1. 3R-tantalum disulphide in R3m, rhombohedral, two-dimensional structure, 4L: DFT-LDA vacuum work function 6.21 eV [experiment: TaS2 (P63/mmc): work function 5.6 eV]
2. AgSbBr4 in P2/m, monoclinic, two-dimensional structure, 3L: SCAN average electron effective mass 0.44 m_0
3. PdSn4 in Ccce, orthorhombic: r²SCAN formation energy -0.15 eV/atom [experiment: formation enthalpy -0.2798 eV/atom]
4. GeSiO4 in I41md: GGA-PBEsol lattice parameter a 6.098 Å, c 5.569 Å